Simulation summary

[r2SCAN+rVV10] ordered TiNBr₀.₅Cl₀.₅ (#7): volume per atom = 22 Å^3/atom
[PBE] half-Heusler MgNiSb (#216): volume per atom = 19 Å^3/atom
[r2SCAN+rVV10] K₃V₅O₁₄ (#157): volume per atom = 14 Å^3/atom [expt.: volume = 14.72 Å³/atom (100 K, diffraction)]
[r2SCAN] Rb₄NiO₂I₃ (#2): volume per atom = 38 Å^3/atom
[HSE06] Sc₂PdHgSn₂ (#160): volume per atom = 23 Å^3/atom
[r2SCAN+U] KY₂MnO₅ (#71): volume per atom = 13 Å^3/atom
[PBE] Sr2SbI (R-3m): volume per atom = 41 Å^3/atom
[HSEsol] Cs7TlI8 (Fm-3m), no spin: volume per atom = 54 Å^3/atom
[r2SCAN+U] FeB3O6 (P-1): volume per atom = 11 Å^3/atom
[r2SCAN+rVV10] K₂Pt₃O₈ (#166), no spin: volume per atom = 15 Å^3/atom
[r2SCAN] MnCr₄S₈ (#216): volume per atom = 19 Å^3/atom
[r2SCAN] K₂Ca₂CuO₂(CO₃)₂ (#64): volume per atom = 12 Å^3/atom
[PBE] Heusler Pd₂ZrSn: volume per atom = 18 Å^3/atom
[r2SCAN] Be₄UN₄ (#164): volume per atom = 9 Å^3/atom
[r2SCAN] ordered Cs₀.₈K₀.₂Br (#166): volume per atom = 46 Å^3/atom
[r2SCAN] CaPuF₆ (#38): volume per atom = 13 Å^3/atom